First-principles data

SbBSe [R-3m] (+1.5% biaxial strain in the (0001) plane) was studied in HSE, where its density of states within about 0.2 eV of the Fermi energy equals 0.104 states/eV per atom.
Within PET-OMat-S+D3(BJ) (machine-learned potential), Cd₅Hg₂S₆Se [R3m] is found to have a volume per atom of 25.9 A^3/atom.
Within GGA-PBEsol, C15 EuRh₂ (-3.6% biaxial strain in the (001) plane, other dimensions held) is found to have a mean nearest-neighbour distance of 2.709 Å, a minimum first-shell distance around Eu of 3.010 Å and a longest Eu bond length in the first coordination shell of 3.173 Å.
Within GGA-PBEsol, Sr2MnO3 [C2/c] (+1% biaxial strain in the (001) plane) (remark: not the ground state) is found to have a net magnetization of 0.83 μB/atom.
Within r²SCAN, TlNO₂ (thallium nitrite) [P3₁21] is found to have an electron effective mass of 1.05 m_0.
KGeBi [P63mc] was studied in PET-OMat-S (machine-learned potential), where its bulk modulus K equals 21 GPa.
Within TASK, MgCd₂Te₃ (magnesium cadmium telluride) [C2] (+3% shear strain between [100] and [010]) is found to have an electron effective mass of 0.14 m_0.
Within TM, In₄Al₂N₃As₃ [P3m1] (on the lattice of In4Ga2N3As3) is found to have a theoretical band gap of 0.00 eV.
GaAlS3 [Cmc21] was studied in PET-OMAD-S+D3(BJ) (machine-learned potential), where its bulk modulus K equals 53 GPa.
V₂Se₅ (vanadium selenide) [Pmmn] was studied in r2SCAN+rVV10, where its E_f equals -0.41 eV per atom.
ordered AlP₀.₂₅As₀.₇₅ [Amm2] was studied in PET-OMAD-S (machine-learned potential), where its bulk modulus K equals 71 GPa.
TiSn₂PtS₈ (titanium tin platinum sulfide) [Cm] (on the lattice of TiSn2PtSe8) was studied in r2SCAN+rVV10, where its mean nearest-neighbour distance equals 2.490 Å and its mean bond length between the S site and its 3 nearest neighbours equals 2.544 Å.
intermetallic TaW₄Mo₄ [I4/mmm] was studied in r2SCAN+rVV10, where its E_f equals -0.07 eV per atom.
Pd₂AlGe (palladium aluminum germanide) [P2₁/c] (on the lattice of Pd2AlSn) was studied in r2SCAN+SOC, where its density of states within about 0.4 eV of the Fermi energy equals 0.304 states/eV per atom.
LaLuTa₂N₄O₂ [Fmm2] was studied in r²SCAN, where its electron effective mass equals 0.46 m_0.
ordered Mo₃Sn₀.₅Si₀.₅ [P4/mmm] was studied in rMS-RPBEl, where its volume per atom equals 15.7 A^3/atom.
Within HSE, SrTiF₆ (strontium hexafluorotitanate) [R-3m] (on the lattice of SrCrF6) is found to have a theoretical smallest direct gap of 6.743 eV.
Within r²SCAN, intermetallic RuFeIr₄ [Pmmm] is found to have a net magnetization of 0.43 μB/atom.
intermetallic Ti₃Ru [Immm] was studied in MN15-L, where its density of states within about 0.2 eV of the Fermi energy equals 0.959 states/eV per atom and its Fermi velocity averaged over the Fermi surface equals 2.788 10⁵ m/s.
TiPt₂Si₆ (titanium platinum silicide) [P-3m1] was studied in GGA-PBEsol, where its E_f equals -0.42 eV per atom.
pyrite iridium diselenide was studied in revTPSS, where its volume per atom equals 18.3 A^3/atom. Measurements on IrSe2 (Pnma) find a volume of 19.35 Å³/atom (diffraction).
CsKNa₂Mg₄P₄ [I4mm] was studied in PET-OMAD-S (machine-learned potential), where its volume per atom equals 24.8 A^3/atom.
ordered ScSe₀.₂S₀.₈ [Immm] was studied in HSEsol, where its theoretical band gap equals 0.00 eV.
Within GGA-PBEsol, KLiMg3O4 [Cm] is found to have a mh* (harmonic average over directions) of 3.173 m_0.